First-principles data

1T-NbSe2 [P-3m1] (+1.5% shear strain between [0001] and [11-20]) was studied in TM, where its near-Fermi-level density of states (DOS, window half-width ≈ 0.2 eV) equals 0.606 states/eV per atom and its average Fermi velocity equals 4.540 10⁵ m/s.

trigonal HfMo3Se2Te6 [P3m1, no. 156] was studied in v2-sregTM (remark: doubtful: the run may have ended in a false, metastable or unconverged electronic or spin state), where its near-Fermi-level density of states (DOS, window half-width ≈ 0.4 eV) equals 0.259 states/eV per atom.

Within r2SCAN, tetragonal CrO [P42/mmc, no. 131] (lattice fixed to that of CuO) is found to have an average nearest-neighbour interatomic distance of 1.936 Å and a mean distance d_avg of the 4 nearest atoms from the Cr site of 1.936 Å.

Within rev-vdW-DF2, Bi2TeI [R-3m] (-2.4% biaxial strain in the (0001) plane, other dimensions held) is found to have an E(ε) − E(0) of 9.460 meV per atom and a mean in-plane stress (negative in compression) of -1.756 GPa.

Within PET-OMat-S (machine-learned potential), tetragonal NiAg3 [I4/mmm, no. 139] is found to have a volume per atom of 15.9 Å³ per atom.

HfZrMoTiO8 [P222] (+1.6% uniaxial strain along [010]) was studied in HSE06, where its distance from oxygen to the furthest atom in its first coordination sphere equals 2.181 Å and its strain averaged over the two transverse directions equals -0.371 %.

tetragonal Hf2OCl5 [I4/mmm, no. 139] was studied in WC, where its volume per atom equals 26.6 Å³ per atom.

trigonal In4Bi [P-3m1, no. 164] was studied in PET-OMAD-S (machine-learned potential), where its lowest q = 0 optical phonon frequency ν_opt (minus sign if imaginary) equals 19.16 cm⁻¹.

Within HSE06, trigonal Cd2ZnSe3 [P3m1, no. 156] is found to have a computed Eg^dir of 1.657 eV. In the lab, Cd2ZnSe3 (alloy, P63mc) shows a band gap of 1.99 eV (295 K, photoluminescence).

Within SG4, tetragonal YAu5Al2 [I4/mmm, no. 139] is found to have a volume per atom of 17.5 Å³ per atom.

trigonal Ti6O [P-31m, no. 162] (-3.6% equibiaxial strain in (11-20)) was studied in PET-MAD-S 1.6 (machine-learned potential), where its E(ε) − E(0) equals 27.18 meV per atom and its mean in-plane stress (negative in compression) equals -8.026 GPa.

Ba3AsClBr2 [P4/mmm] was studied in PBEsol, where its formation energy per atom equals -1.99 eV per atom.

Within Hartree-Fock+SOC, KIrSe2 [P-3m1] is found to have a volume per atom of 24.9 Å³ per atom.

rhombohedral CdHg2Zn2Se5 [R3m, no. 160] (ordered, space group R3m, 25% unlike pairs) was studied in r2SCAN, where its cell parameter a equals 4.209 Å, its c lattice constant equals 52.08 Å, its mass per unit volume equals 6.480 g/cm3 and its average nearest-neighbour interatomic distance equals 2.540 Å.

trigonal Ti2WMoCo8 [P3m1, no. 156] was studied in PBEsol, where its polycrystalline transverse sound velocity equals 3.356 km/s and its Debye temperature ΘD from the average sound velocity equals 491.3 K.

Within WC, rutile HfO2 is found to have a volume per atom of 12.4 Å³ per atom. When HfO2 (P21/c) is measured, the volume is 11.53 Å³/atom (diffraction).

tetragonal Au4Pb [I4/mmm, no. 139] was studied in HSE06, where its near-Fermi-level density of states (DOS, window half-width ≈ 0.2 eV) equals 0.276 states/eV per atom.

Within PBEsol, hexagonal Mn2Co3Si [P63/mmc, no. 194] is found to have a polycrystalline transverse sound velocity of 3.121 km/s and a Debye temperature ΘD from the average sound velocity of 462.7 K.

Within rVV10, cubic He [Fm-3m, no. 225] (remark: doubtful: two programs disagree under rVV10) is found to have a CBM effective mass of 1.49 m₀.

PuRu [Pm-3m] (+2.4% uniaxial strain along [110]) was studied in r2SCAN (remark: doubtful; without LO-TO splitting), where its ω_max(Γ) equals 131 cm⁻¹.

Within r2SCAN+rVV10, monoclinic Hf3PtS2Se6 [P2/m, no. 10] (+1% strain applied along the [010] axis) is found to have a computed Eg^dir of 0.622 eV.

Within PBEsol, tetragonal BeAg2GeO4 [I-4, no. 82] is found to have a computed Eg^dir of 0.669 eV.

Within r2SCAN, tetragonal PbBiSe2F [P4/nmm, no. 129] (lattice fixed to that of BaBiSe2F) is found to have a computed band gap of 1.11 eV.

Within rSCAN, tetragonal Au2SnSb [P4/mmm, no. 123] is found to have a formation energy per atom of -0.04 eV per atom.

rhombohedral Cs2LuScSe4 [R-3m, no. 166] was studied in SevenNet-0 (machine-learned potential), where its formation energy per atom equals -1.65 eV per atom.

tetragonal Na2ZnSnTe4 [I-4, no. 82] was studied in HSE06, where its computed band gap equals 2.03 eV.

Within r2SCAN, Sr2IrO4 [I4/mmm] is found to have a B0 of 148 GPa. Experiment gives Sr2IrO4 (I41/acd) a bulk modulus of 162 GPa (20 K, synchrotron powder XRD in a diamond anvil cell with helium).

SnGe [F-43m] was studied in AM05, where its volume per atom equals 28.9 Å³ per atom.

β-Li3N [P63/mmc, no. 194] was studied in CHGNet 0.3.0+D3(BJ) (machine-learned potential), where its volume per atom equals 8.1 Å³ per atom. In experiments on Li3N (P6/mmm), the volume is 11.36 Å³/atom (diffraction).

Within MACE-MPA-0 (machine-learned potential), Ba2Mo2NO5 [P4/mmm] is found to have a volume per atom of 14.2 Å³ per atom.

Within HSE06, trigonal Ni2PdIn2 [P3m1, no. 156] (lattice fixed to that of Ni2CuIn2) is found to have a near-Fermi-level density of states (DOS, window half-width ≈ 0.2 eV) of 0.373 states/eV per atom, a Hill shear modulus of 41.65 GPa, a polycrystalline Young's modulus (Hill) of 113.5 GPa, a C11 of 189.6 GPa, a C12 of 119.1 GPa and a C13 of 85.75 GPa.

D022 NbAl3 (shear strain of +1.5% between the [100] and [001] directions) was studied in rev-vdW-DF2, where its near-Fermi-level density of states (DOS, window half-width ≈ 0.2 eV) equals 0.163 states/eV per atom, its average Fermi velocity equals 2.872 10⁵ m/s, its E(ε) − E(0) equals 1.143 meV per atom and its shearing stress equals 1.524 GPa.